Simulation summary

Be₂CuNi (No. 123) by r2SCAN => formation enthalpy -0.28 eV/atom
IrSn₂ (No. 140) by r2SCAN => formation enthalpy -0.18 eV/atom
LT-lithium cobalt oxide by r2SCAN+rVV10 => formation enthalpy -1.79 eV/atom; vs experimental value: LiCoO2 (R-3m): formation enthalpy = -679.6 kJ/mol (powder, 300 K)
Ca2TaNbN4 (R-3m) by r2SCAN+rVV10 => formation enthalpy -1.48 eV/atom
Al₅W (No. 167) by r2SCAN => formation enthalpy -0.17 eV/atom
LiAl(SO4)2 (C2/m) by r2SCAN => formation enthalpy -2.00 eV/atom
sodium magnesium hydride (No. 167) by r2SCAN => formation enthalpy -0.30 eV/atom; vs experimental value: NaMgH3 (Pnma): formation enthalpy = -145 kJ/mol, or -0.301 eV per atom (from hydrogen's equilibrium pressures)
Hg₅O (No. 166) by r2SCAN+rVV10 => formation enthalpy -0.06 eV/atom
2H-lead iodide by vdW-DF3-opt2 => formation enthalpy -0.62 eV/atom; vs experimental value: formation enthalpy = -175 kJ/mol (298 K)
rubidium hexaiodoplatinate (No. 87) by r2SCAN+rVV10 => formation enthalpy -0.91 eV/atom
Al₂AuMg (No. 63) by PBEsol => formation enthalpy -0.40 eV/atom
CsCo2VS6 (Cm) by r2SCAN => formation enthalpy -0.83 eV/atom
KNaSe3 (Cmc21) by r2SCAN => formation enthalpy -0.85 eV/atom
F₆LiPa (No. 225) by r2SCAN => formation enthalpy -3.82 eV/atom
RhSc₂Tc (No. 225) by r2SCAN => formation enthalpy -0.55 eV/atom
Ba₄Bi₂O (No. 107) by HSE06 => formation enthalpy -1.60 eV/atom
MgZnGeSe4 (I-4) by r2SCAN+rVV10 => formation enthalpy -0.76 eV/atom
Al₄MgPt₄ (No. 139) by PBE => formation enthalpy -0.86 eV/atom
Cl₂In₂SeTe (No. 8) by optB86b-vdW => formation enthalpy -0.75 eV/atom
H₃O₂P (No. 36) by r2SCAN+rVV10 => formation enthalpy -1.02 eV/atom; vs experimental value: H3O2P (P21212): formation enthalpy = -144.5 kcal/mol (relative to white phosphorus)
Cu3Tl3In2Ga8 (P4/mmm), no spin by r2SCAN => formation enthalpy -0.03 eV/atom
Ba₂Na₂O₃ (No. 199) by r2SCAN => formation enthalpy -2.06 eV/atom
Li2Sb (P-62m) by PBEsol => formation enthalpy -0.59 eV/atom
TbPd2Bi (Fm-3m) by r2SCAN => formation enthalpy -0.78 eV/atom